DFT results

Crystal	Space group	System	expt.	Functional	Remark	Result
InRuSc2	P4/mmm, no. 123	-	volume 19.23 Å³/atom (293 K, diffraction)	PET-OMat-S (machine-learned potential)	-	volume 19.6 Å³/atom
SeTe2	R3m, no. 160	atomically thin sheet, 1 layer	-	TASK	-	electron effective mass 0.14 m_e
BaCa4Sr4	I4/mmm, no. 139	neutral N_i defect, 27-atom cell, from the pure elements	-	DFT-r2SCAN	-	formation energy -2.02 eV
HNSr	Cmcm, no. 63	(110) facet, 12.0 Å film	-	HISS	-	electron affinity 1.22 eV
CsPbI2Cl	Pmn21	-	-	DFT-HSE06	-	calculated band gap 3.52 eV
Ag4Au3	C2/m, no. 12	(100) facet, 12.3 Å film	-	HISS	doubtful: it includes the strain energy of another functional's geometry	surface energy 1.02 J/m2
Ge3Se4TeY8	R-3m, no. 166	-	-	mBEEF	-	density of states within about 0.4 eV of the Fermi level 0.245 states/eV per atom
MoS4Te4W3	Cm, no. 8	atomically thin sheet, 1 layer	-	DFT (LDA)	-	ionization potential 5.31 eV